Calculated properties

Q: What does DFT-r2SCAN give for anti-Ruddlesden-Popper Ca4Sb2O?
A: The theoretical smallest direct gap is 1.54 eV.

Q: What does DFT-r2SCAN give for rhodium(III) oxide [P3m1]?
A: The ΔH_f is -0.69 eV per atom.
Experimentally, Rh2O3 (phase not stated) has a formation enthalpy of -382.39 kJ/mol (298 K).

Q: What does DFT-r2SCAN give for CoNiAs [F-43m]?
A: The calculated density is 8.12 g/cm^3, the cohesive energy (E_coh) is 4.21 eV per atom and the DOS(E_F) is 0.41 per eV per atom.

Q: What does DFT-HSE06 give for Cu3BS3 [C2221]?
A: The theoretical band gap is 2.10 eV.

Q: What does DFT-HSE06 give for Be2AlCl2F5 [C2/m]?
A: The theoretical smallest direct gap is 8.01 eV.

Task: estimate the DFT-PBE result for ZrCuSiP [P4/nmm].
Answer: theoretical band gap 0.00 eV

Q: What does PBEsol+DMFT at 600 K give for CoPO3F [P63mc] (double counting: following, kelvin: 600)?
A: The spectral weight on magnetic ions normalised to the total at the poorer edge of the DMFT energy gap, assigned 0 if there is no gap or a broad band sets it is 93 %.

Task: estimate the r²SCAN+U fit to orders, Monte Carlo result for monoclinic perovskite bismuth manganite [C2/c] (transition: Curie).
Answer: T_C from J_ij fitted to energies of spin configurations 274 K
In the lab, it shows a Curie temperature of 100 K (roughly, by magnetometry, on a single crystal).